compound	symmetry	system	functional	remark	result	experiment
B2 NiMn	-	+1.5% axial strain in the [111] direction	r2SCAN+rVV10	-	density of electronic states g(E) within roughly 0.2 eV on either side of the Fermi level 0.535 states/eV per atom; average Fermi velocity 4.156 10⁵ m/s; spin polarization ratio near the Fermi energy -39.97 %; largest atomic spin magnetic moment 3.867 μ_B; strain energy per atom 2.486 meV atom⁻¹; uniaxial stress (+ tensile, − compressive) 4.404 GPa	-
Ti$_4$Zn	No. 139	biaxial ε$_∥$ = +1.2%, (100) plane	optB86b-vdW	-	density of electronic states g(E) within roughly 0.2 eV on either side of the Fermi level 1.326 states/eV per atom	-
BaH$_2$CdO$_2$Cl$_2$	No. 156	-	DFT-r2SCAN	-	lowest zone-center optical phonon frequency (negative if imaginary) 41.89 cm-1	-
Ga$_5$P$_2$As$_2$Sb	No. 160	-	DFT-r2SCAN	without LO-TO splitting	maximum zone-center phonon frequency (no LO-TO splitting) 371 cm-1	-
In$_2$SrF$_4$	No. 139	-	DFT (LDA)	-	elastic modulus C$_{13}$ 24.36 GPa; elastic modulus C$_{33}$ 50.71 GPa; elastic modulus C$_{44}$ 23.99 GPa; Voigt-Reuss-Hill Poisson ratio ν$_{VRH}$ 0.266	-
LiIBr2	C2/m	-	EV93	doubtful	average ε$_∞$ 4.529; long-wavelength index of refraction (isotropic average) 2.128	-
YNi$_6$P$_4$	No. 187	-	DFT-PBEsol	-	lowest zone-center optical phonon frequency (negative if imaginary) 105.8 cm-1; ab-plane electron-phonon resistivity at 300 K 37.57 μΩ-cm; 300 K lattice-scattering resistivity along c 20.59 μΩ-cm; electron-phonon coupling parameter 0.271; mean free path of electrons at 300 K 6.216 nm	-
MgV$_2$O$_6$	No. 12	-	DFT-PBEsol	without LO-TO splitting	maximum zone-center phonon frequency (no LO-TO splitting) 1002 cm-1	highest zone-centre phonon 925 cm⁻¹ (powder, Raman)
TiRh2In	Fm-3m	on the lattice of MgRh2In	DFT-PBEsol	-	theoretical bandgap 0.00 eV	-
LaPdP	No. 194	-	DFT-HSE06	-	lowest zone-center optical phonon frequency (negative if imaginary) 75.88 cm-1	-
Cu$_2$CrBr$_6$	No. 148	-	r2SCAN+rVV10	-	formation energy -0.88 eV atom⁻¹	-
Mg$_2$GeZn$_2$O$_5$	No. 160	lattice parameters set to Mg$_2$CdZn$_2$O$_5$ values	DFT-r2SCAN	without LO-TO splitting	maximum zone-center phonon frequency (no LO-TO splitting) 602 cm-1	-
Pb4SnS3Se2	Imm2	-2% biaxial strain in the (100) plane	HSE12s+SOC	doubtful: the gap is so narrow that the bands may be crossed or inverted	theoretical bandgap 0.13 eV	-
Mg2CdZnSe4	Cm	-1.6% biaxial strain in the (001) plane	DFT-r2SCAN	-	maximum first-shell Zn–neighbour separation r$_{max}$ 2.494 Å; (001) out-of-plane strain 1.722 %	-
delafossite YCuO$_2$	No. 166	+1% axial strain in the [11$\bar{2}$0] direction	DFT-r2SCAN	-	theoretical bandgap 2.88 eV	unstrained YCuO2 (phase not stated): optical gap 3.5 eV
Sr$_2$Ru$_4$Si$_3$Ge	No. 38	pressure: 7.5 GPa	DFT-PBEsol	-	density of electronic states g(E) within roughly 0.2 eV on either side of the Fermi level 0.391 states/eV per atom	-
La$_4$CS$_2$	No. 65	-	HSE03	-	volume per atom 27.7 Å3/atom	-
Ta$_2$Nb$_2$CN	No. 156	-	DFT-HSE06	-	theoretical bandgap 0.00 eV	-
wurtzite BeSe	-	[1$\bar{1}$00]–[11$\bar{2}$0] shear strain: +4.5%	DFT-PBEsol	-	strain energy per atom 5.751 meV atom⁻¹; τ 2.408 GPa	-
Mo5Nb3	P4/mmm	-	DFT (LDA)	-	density of electronic states g(E) within roughly 0.2 eV on either side of the Fermi level 0.502 states/eV per atom	-
AlB$_3$N$_4$	No. 215	-	GFN1-xTB (tight binding)	-	theoretical bandgap 5.23 eV	-
TiNbPtAl$_5$	No. 25	-	DFT-PBEsol	-	bulk modulus B$_0$ 137 GPa	-
NbAs	No. 109	[100]–[001] shear strain: +5.4%	N12	without LO-TO splitting	maximum zone-center phonon frequency (no LO-TO splitting) 296 cm-1	unstrained NbAs (non-centrosymmetric body-centred tetragonal (NbAs type), I41md): highest zone-centre phonon 268.2 cm⁻¹ (single crystal, 300 K, polarized micro-Raman)
Cu$_3$AsSe$_4$	No. 215	pressure: 1 GPa	DFT-PBEsol	without LO-TO splitting	maximum zone-center phonon frequency (no LO-TO splitting) 225 cm-1	-
Cr$_2$RuIr$_5$	No. 139	-	PET-OMat-S (machine-learned potential)	-	Θ$_D$ (elastic) 457.2 K	-
W$_8$Al$_3$C	No. 89	-	BEEF-vdW	-	formation energy 0.28 eV atom⁻¹	-
Mg2Y3Lu	P4/mmm	-	rMS-RPBEl	-	volume per atom 29.3 Å3/atom	-
Al5As3Se3	Pmm2	-	r2SCAN+D3(BJ)	-	volume per atom 23.7 Å3/atom	-
CsLiGa$_2$S$_4$	No. 82	-	DFT (LDA)	-	theoretical lowest direct band-gap energy E$_{dir}$ 1.901 eV	-
TaGe	No. 62	-	DFT-PBEsol	-	density of electronic states g(E) within roughly 0.2 eV on either side of the Fermi level 0.707 states/eV per atom	-
Ti$_3$Au	No. 123	biaxial ε$_∥$ = -1%, (001) plane	BEEF-vdW	-	volume per atom 17.2 Å3/atom	unstrained Ti3Au (Pm-3m): volume 17.83 Å³/atom (diffraction)
W$_2$Ru$_5$Ag	No. 38	-	PET-OMAD-S (machine-learned potential)	-	bulk modulus B$_0$ 289 GPa	-